First-principles data

crystal; symmetry; system; theory; remark; result; observed
fcc Ir; Fm-3m; at 8 GPa; WC; -; "DOS near EF (about ±0.2 eV) 0.882 states/eV per atom; avg. Fermi velocity vF 8.117 10⁵ m/s"; -
wurtzite CdTe; -; -; r²SCAN; -; electron band mass 0.10 m_0; CdTe (F-43m): electron mass = 0.1 m_e (298 K)
Ti₂CuGa; P4/mmm; -; GGA-PBEsol; -; "DOS near EF (about ±0.2 eV) 0.868 states/eV per atom; Voigt–Reuss–Hill shear modulus 60.11 GPa; Young's modulus (Voigt–Reuss–Hill average) 157.3 GPa; single-crystal elastic constant C11 177.5 GPa; single-crystal elastic constant C12 104.1 GPa; single-crystal elastic constant C13 120.4 GPa"; -
InAlN2; P3m1; -0.8% biaxial strain in the (0001) plane; GGA-PBE; -; cell volume per atom 13.1 Å3/atom; -
CdS; Cmc2₁; -; HSE06@PBE; -; computed VBM–CBM gap 2.11 eV; CdS (P63mc): band gap = 2.4 eV (295 K)
B2 YMg; Pm-3m; -; GGA-PBEsol; -; "DOS near EF (about ±0.2 eV) 1.240 states/eV per atom; avg. Fermi velocity vF 2.918 10⁵ m/s; free-carrier plasma energy averaged over all directions 3.784 eV; orientationally averaged ρλ figure of merit 11.17 10⁻¹⁶ Ω m²"; -
hexagonal close-packed Y; -; -; GGA-PBEsol; -; cell volume per atom 31.3 Å3/atom; volume = 33.79 Å³/atom (diffraction)
NbIr; Pmma; -; GGA-PBE; -; cell volume per atom 16.3 Å3/atom; NbIr (P4/mmm): volume = 15.66 Å³/atom (diffraction)
B1 AgBr; -; -; HSE06@PBE; -; computed VBM–CBM gap 1.94 eV; band gap = 2.8 eV
TaWSi; P3m1; -; GGA-PBEsol; -; "(ρλ)_ab 11.95 10⁻¹⁶ Ω m²; out-of-plane (c-axis) ρλ product 9.014 10⁻¹⁶ Ω m²"; -
Lu₂HfB₆; R-3m; -; GGA-PBE; doubtful: it includes the strain energy of another functional's geometry; energy of mixing ΔE_mix (reference states: LuB₂ and HfB₂, both in space group P6/mmm) -2.313 meV/atom; -
CsInSe2; I4/mcm; -; GGA-PBEsol; -; total (electronic + ionic) dielectric constant 8.8; -
NaCl-type LaS; -; biaxial ε∥ = -1%, (001) plane; optB88-vdW; -; cell volume per atom 25.2 Å3/atom; unstrained LaS (Fm-3m): volume = 25.08 Å³/atom (diffraction)
Ga₂AlAs₃; Imm2; -; LDA; -; cell volume per atom 22.3 Å3/atom; -
CaCd₂P₂; P-3m1; -; GGA-PBEsol; -; "lowest zone-center optical phonon frequency (negative if imaginary) 76.14 cm^-1; average lattice thermal conductivity at 300 K 3.502 W/(m K); lattice thermal conductivity perpendicular to the c axis at 300 K 3.748 W/(m K); lattice contribution to the c-axis thermal conductivity at 300 K 3.009 W/(m K); average κL at 300 K (isotopically pure) 3.550 W/(m K)"; -
rock-salt CaSe; -; uniaxially strained by +2% along [001]; GGA-PBEsol; -; cell volume per atom 25.6 Å3/atom; -